Calculated properties

compound, space group, case, experiment, method, remark, result
SnHgZn2S4, I-42m, -2% biaxial strain in the (001) plane, -, WC, -, calculated band gap 1.2 eV
C2N2Se, Cmce, at 4 GPa, -, HISS, -, calculated minimum direct energy gap 4.825 eV
Cs2TiI6 double perovskite, -, -, -, r²SCAN+D3(BJ)-ATM, -, lowest optical phonon frequency at Γ (imaginary shown as negative) 23.50 1/cm; optical birefringence (extraordinary minus ordinary) 0.000
LiBa2O6I, No. 225, -, -, GGA-PBEsol, -, effective mass of electrons 0.59 m_0
In2GaAs3, C2/m, -2% biaxial strain in the (001) plane, -, GGA-PBEsol, -, V/N 21 Å3/atom
In4NPSb2, No. 160, -3% biaxial strain parallel to (0001), -, MACE-MPA-0 (machine-learned potential), -, V/N 27 Å3/atom
PtPd4Cu3, Pmmm, -, -, r²SCAN, -, crystallographic density Dx 12.22 g/cm3; average distance from each atom to its closest neighbor 2.647 Å; length of lattice vector a 3.714 Å; cell parameter along the b axis 3.883 Å; unit-cell edge length c 7.648 Å; average of the 12 shortest interatomic distances from the Pd site 2.693 Å
Zn3Al3Si2TaO14, No. 150, -, -, AK13, doubtful, mh* (harmonic average over directions) 5.632 m_0
FeCoRuGe, P3m1, P3m1 order with 67% unlike pairs, "FeCoRuGe (F-43m): saturation moment per atom = 1.25 μB (5 K, isothermal magnetisation)", N12, -, net magnetic moment μ 1.1 μB per atom
La6In2GaGe, F222, -, -, SevenNet-0 (machine-learned potential), -, E_f -0.5 eV per atom
ScHfNi4Al2, No. 187, -, -, HSEsol, -, "near-Fermi-level density of states (DOS, window half-width ≈ 0.2 eV) 0.555 states/eV per atom; GH 52.45 GPa; Hill-averaged Young's modulus 141.2 GPa; single-crystal elastic constant C11 240.9 GPa; single-crystal elastic constant C12 121.2 GPa; single-crystal elastic constant C13 111.1 GPa"
Cd3SbBr3, No. 221, -, -, GGA-PBEsol, -, compression modulus 47 GPa
La3FeO6, No. 36, spins antiparallel between neighbouring (001) planes, -, GGA-PBEsol, -, V/N 15 Å3/atom
HfNbInC, No. 164, -, -, r²SCAN+SOC, -, "near-Fermi-level density of states (DOS, window half-width ≈ 0.2 eV) 0.280 states/eV per atom"
Cs2SH2Br4, No. 139, -, -, PET-MAD-S 1.6 (machine-learned potential), -, GH 5.05 GPa; Hill-averaged Young's modulus 12.81 GPa; single-crystal elastic constant C11 13.07 GPa; single-crystal elastic constant C12 6.54 GPa; single-crystal elastic constant C13 6.32 GPa; single-crystal elastic constant C33 19.69 GPa
ScO2, No. 12, +2.4% biaxial strain parallel to (001), -, r²SCAN+D3(BJ), -, effective mass of electrons 1.70 m_0
Xe, No. 229, -, -, r²SCAN, -, effective mass of electrons 0.46 m_0
Pb2SnS3, No. 59, -1% biaxial strain parallel to (001), -, r²SCAN, -, elastic strain energy 2.397 meV atom⁻¹; average in-plane stress (tensile positive) -1.402 GPa
Ba2Cu2Cd2S5, C2/m, -, -, SevenNet-0 (machine-learned potential), -, lowest optical phonon frequency at Γ (imaginary shown as negative) 27.95 1/cm
YPtAlGe, No. 63, "-4.5% (001) biaxial strain, out-of-plane dimension fixed", -, PET-OMAD-S (machine-learned potential), -, elastic strain energy 63.69 meV atom⁻¹; average in-plane stress (tensile positive) -13.40 GPa
NiS2, No. 186, uniaxial strain ∥ [11-20]: -1.2%, "unstrained NiS2 (cubic pyrite, Pa-3): band gap = 0.5 eV (optical spectroscopy)", HISS, -, calculated band gap 0.0 eV
Y3Ru2In, No. 123, uniaxial strain ∥ [100]: +1%, -, HSE, -, "near-Fermi-level density of states (DOS, window half-width ≈ 0.2 eV) 0.411 states/eV per atom; elastic strain energy 0.694 meV atom⁻¹; stress along the uniaxial loading direction (positive for tension) 1.319 GPa"
V10Fe, No. 12, -, -, r²SCAN+rVV10, -, "near-Fermi-level density of states (DOS, window half-width ≈ 0.4 eV) 1.224 states/eV per atom"
Ir2Pt7, P-31m, -, -, GGA-PBEsol, -, crystallographic density Dx 21.80 g/cm3; average distance from each atom to its closest neighbor 2.738 Å; length of lattice vector a 4.779 Å; unit-cell edge length c 6.738 Å; average of the 12 shortest interatomic distances from the Ir site 2.748 Å
Pd3WSSe4, No. 156, -, -, r²SCAN, -, "near-Fermi-level density of states (DOS, window half-width ≈ 0.2 eV) 0.543 states/eV per atom"
Mg3ZnSe3Te, No. 25, -, -, MACE-MPA-0 (machine-learned potential), -, compression modulus 47 GPa
PbMg2SeTe2, Cm, on the lattice of PbCd2SeTe2, -, HSE, -, calculated band gap 2.2 eV
Li4UO5, No. 87, +1.5% biaxial strain parallel to (001), -, N12, -, V/N 10 Å3/atom
NbCoNiCu, No. 47, -, -, HSEsol, -, aggregate shear-wave velocity VS 2.181 km/s; Debye characteristic temperature from elastic data 322.1 K
NiAu2, No. 65, Cmmm configuration, -, r²SCAN, -, crystallographic density Dx 16.42 g/cm3; average distance from each atom to its closest neighbor 2.680 Å; length of lattice vector a 4.107 Å; cell parameter along the b axis 12.25 Å; unit-cell edge length c 3.640 Å
TiMo8, No. 139, -, -, GGA-PBEsol, -, "near-Fermi-level density of states (DOS, window half-width ≈ 0.2 eV) 0.535 states/eV per atom; GH 114.8 GPa; Hill-averaged Young's modulus 300.2 GPa; single-crystal elastic constant C11 457.1 GPa; single-crystal elastic constant C12 158.2 GPa; single-crystal elastic constant C13 158.5 GPa"
Sc4CoCu3, No. 123, -2.4% biaxial strain parallel to (001), -, HSE, -, calculated band gap 0.0 eV